First-principles data

GGA-PBEsol run on CaF2-type CoSi2, +1.6% (001) biaxial strain finished: ρ = 5.029 g/cm^3, mean NN distance = 2.312 Å, min. Co–1NN distance = 2.312 Å, maximum first-shell Co–neighbour separation r_max = 2.312 Å, strain component in the direction normal to (001) = -1.797 % [experiment: unstrained CoSi2 (cubic, Fm-3m): density 4.95 g/cm³]
GGA-PBEsol run on In3GaP4 [No. 97] finished: ρ = 5.777 g/cm^3, mean NN distance = 2.705 Å, unit cell dimension a = 6.745 Å, c-axis lattice parameter = 6.800 Å, average distance from the P site to its 2 nearest neighbors = 2.622 Å
GGA-PBE run on Mg5CdO6 [No. 10] finished: ρ = 4.421 g/cm^3, mean NN distance = 2.134 Å, unit cell dimension a = 5.338 Å, b = 3.069 Å, c-axis lattice parameter = 7.565 Å, interaxial angle β in the conventional cell = 90.07 deg
GGA-PBE run on CdPbSeTe [No. 156] finished: ρ = 5.640 g/cm^3, mean NN distance = 2.807 Å, unit cell dimension a = 4.736 Å, c-axis lattice parameter = 7.975 Å, average distance from the Pb site to its 4 nearest neighbors = 3.026 Å
GGA-PBE run on SnSe2 [No. 122] finished: ρ = 4.426 g/cm^3, mean NN distance = 2.576 Å, unit cell dimension a = 6.299 Å, c-axis lattice parameter = 10.46 Å, average distance from the Sn site to its 4 nearest neighbors = 2.576 Å [experiment: SnSe2 (trigonal, P-3m1): density 6.01 g/cm³]
GGA-PBEsol run on Sr2Mn2ZnSb3 [No. 107] finished: ρ = 5.835 g/cm^3, mean NN distance = 2.863 Å, unit cell dimension a = 4.318 Å, c-axis lattice parameter = 21.85 Å, average Sb-site bond length (first coordination sphere) = 3.122 Å
GGA-PBEsol run on GaAlP2 [No. 160] finished: ρ = 3.244 g/cm^3, mean NN distance = 2.361 Å, unit cell dimension a = 3.858 Å, c-axis lattice parameter = 18.90 Å, average distance from the P site to its 4 nearest neighbors = 2.362 Å
GGA-PBE run on AuAgO [No. 216] finished: ρ = 10.84 g/cm^3, mean NN distance = 2.518 Å, unit cell dimension a = 5.815 Å, average distance from the Au site to its 4 nearest neighbors = 2.518 Å
r²SCAN run on Au3Ag2In2Sb3 [No. 6] finished: ρ = 10.02 g/cm^3, mean NN distance = 2.821 Å, unit cell dimension a = 5.593 Å, b = 4.091 Å, c-axis lattice parameter = 10.50 Å, interaxial angle β in the conventional cell = 104.9 deg
GGA-PBEsol run on WO2 [No. 14] finished: ρ = 12.12 g/cm^3, mean NN distance = 2.022 Å, unit cell dimension a = 4.786 Å, b = 4.504 Å, c-axis lattice parameter = 5.698 Å, interaxial angle β in the conventional cell = 105.6 deg [experiment: density 10.8 g/cm³ (monoclinic, 298 K), a = 5.557, b = 4.899 Å (single crystal, 104 K, synchrotron single-crystal X-ray diffraction, on the paper's own axes)]
GGA-PBEsol run on Pb2FeNbO6 [No. 25], alternating spin-up and spin-down (010) planes finished: ρ = 8.704 g/cm^3, mean NN distance = 2.054 Å [experiment: PbNb0.5Fe0.5O3 (alloy, rhombohedral perovskite, R3m): density 8.47 g/cm³ (ceramic, 298 K, X-ray density, X-ray diffraction)]
PBE+D3(BJ) run on NbSn2Se6 [No. 12] finished: ρ = 6.075 g/cm^3, mean NN distance = 2.647 Å, unit cell dimension a = 13.53 Å, b = 3.695 Å, c-axis lattice parameter = 8.960 Å, interaxial angle β in the conventional cell = 101.0 deg
GGA-PBEsol run on AuAg2Bi [No. 187] finished: ρ = 12.63 g/cm^3, mean NN distance = 2.874 Å, unit cell dimension a = 3.203 Å, c-axis lattice parameter = 9.199 Å, average distance from the Bi site to its 12 nearest neighbors = 3.158 Å
GGA-PBEsol run on 2H-AgInO2 finished: ρ = 7.213 g/cm^3, mean NN distance = 2.090 Å, unit cell dimension a = 3.286 Å, c-axis lattice parameter = 12.54 Å, average distance from the Ag site to its 2 nearest neighbors = 2.059 Å
GGA-PBEsol run on RbLiTa2O6 [No. 225] finished: ρ = 7.235 g/cm^3, mean NN distance = 2.156 Å, unit cell dimension a = 7.965 Å, average distance from the Rb site to its 12 nearest neighbors = 2.816 Å
GGA-PBEsol run on Cd2SSe [No. 156], ordered P3m1 structure with 38% unlike-atom pairs finished: ρ = 5.263 g/cm^3, mean NN distance = 2.560 Å, unit cell dimension a = 4.216 Å, c-axis lattice parameter = 27.53 Å
r²SCAN run on Na2TiCrO6 [P4/mmm] finished: ρ = 3.770 g/cm^3, mean NN distance = 1.998 Å, unit cell dimension a = 3.767 Å, c-axis lattice parameter = 7.506 Å, average distance from the Cr site to its 6 nearest neighbors = 1.840 Å
GGA-PBEsol run on Lu4PtCd [No. 216] finished: ρ = 11.72 g/cm^3, mean NN distance = 2.904 Å, unit cell dimension a = 13.17 Å, average distance from the Pt site to its 6 nearest neighbors = 2.765 Å [experiment: a = 13.34 Å (Guinier powder X-ray diffraction)]
GGA-PBE run on TaVSe5 [Pm] finished: ρ = 5.518 g/cm^3, mean NN distance = 2.464 Å, unit cell dimension a = 4.959 Å, b = 4.711 Å, c-axis lattice parameter = 8.174 Å, interaxial angle β in the conventional cell = 98.95 deg
GGA-PBEsol run on SrTiO3 [P4mm] finished: ρ = 5.146 g/cm^3, mean NN distance = 2.078 Å, unit cell dimension a = 3.893 Å, c-axis lattice parameter = 3.906 Å, average distance from the Sr site to its 8 nearest neighbors = 2.734 Å [experiment: SrTiO3 (tausonite, cubic perovskite, Pm-3m): density 5.12 g/cm³]
DFT-LDA run on PbSnAs2 [P-6m2] finished: ρ = 6.835 g/cm^3, mean NN distance = 2.790 Å, unit cell dimension a = 4.832 Å, c-axis lattice parameter = 5.717 Å, average distance from the As site to its 5 nearest neighbors = 2.817 Å
GGA-PBEsol run on Sc2SbFeO6 [No. 8] finished: ρ = 3.773 g/cm^3, mean NN distance = 1.927 Å, unit cell dimension a = 8.083 Å, b = 5.977 Å, c-axis lattice parameter = 6.622 Å, interaxial angle β in the conventional cell = 90.68 deg
GGA-PBE run on InAuSe [No. 123] finished: ρ = 7.479 g/cm^3, mean NN distance = 2.796 Å, unit cell dimension a = 3.744 Å, average distance from the Au site to its 4 nearest neighbors = 2.647 Å
DFT-LDA run on Hf3Nb3C4 [No. 156] finished: ρ = 10.52 g/cm^3, mean NN distance = 2.178 Å, unit cell dimension a = 3.172 Å, c-axis lattice parameter = 15.63 Å, average Hf-site bond length (first coordination sphere) = 2.237 Å
GGA-PBEsol run on chalcopyrite LiInSe2 [I-42d] finished: ρ = 4.479 g/cm^3, mean NN distance = 2.551 Å, unit cell dimension a = 5.964 Å, average distance from the Li site to its 4 nearest neighbors = 2.538 Å [experiment: a = 5.807, c = 11.81 Å (powder); LiInSe2 (orthorhombic, Pna21): density 4.47 g/cm³]
r²SCAN run on cubic CdTe, uniaxial strain ∥ [001]: +0.5% finished: ρ = 5.646 g/cm^3, mean NN distance = 2.841 Å, min. Cd–1NN distance = 2.841 Å, maximum first-shell Cd–neighbour separation r_max = 2.841 Å, average lateral strain = -0.198 % [experiment: unstrained CdTe (F-43m): density 5.85 g/cm³ (polycrystal, hot-pressed)]
rVV10 run on BiGe2SbTe5 [No. 156] finished: ρ = 6.399 g/cm^3, mean NN distance = 3.061 Å, unit cell dimension a = 4.376 Å, c-axis lattice parameter = 17.43 Å, average distance from the Bi site to its 6 nearest neighbors = 3.205 Å
r²SCAN run on Sc4GeO8 [No. 12] finished: ρ = 4.043 g/cm^3, mean NN distance = 1.972 Å, unit cell dimension a = 12.22 Å, b = 3.102 Å, c-axis lattice parameter = 9.922 Å, interaxial angle β in the conventional cell = 123.9 deg
r²SCAN run on HfZrO4 [I41/a] finished: ρ = 8.302 g/cm^3, mean NN distance = 2.052 Å, unit cell dimension a = 5.066 Å, c-axis lattice parameter = 10.40 Å, shortest distance between zirconium and a neighbouring atom = 2.082 Å
r²SCAN run on RbLiH2 [No. 123] finished: ρ = 1.986 g/cm^3, mean NN distance = 2.702 Å, unit cell dimension a = 3.822 Å, c-axis lattice parameter = 5.405 Å, average distance from the Li site to its 6 nearest neighbors = 2.702 Å
PBE+D3(BJ) run on ZrSSe [No. 160] finished: ρ = 4.884 g/cm^3, mean NN distance = 2.613 Å, unit cell dimension a = 3.595 Å, average distance from the Zr site to its 6 nearest neighbors = 2.640 Å
GGA-PBEsol run on Ga2S3 [No. 167] finished: ρ = 4.362 g/cm^3, unit cell dimension a = 6.124 Å, c-axis lattice parameter = 16.57 Å, average distance from the Ga site to its 6 nearest neighbors = 2.455 Å [experiment: Ga2S3 (α): density 3.65 g/cm³]